DFT results

- WSi2 [Pnma, no. 62]: DFT-r2SCAN average volume per atom 14 Å³ per atom [experiment: WSi2 (I4/mmm): volume 13.48 Å³/atom (diffraction)]
- Au5In2Sn2 [P-3m1, no. 164]: DFT-PBEsol average volume per atom 21 Å³ per atom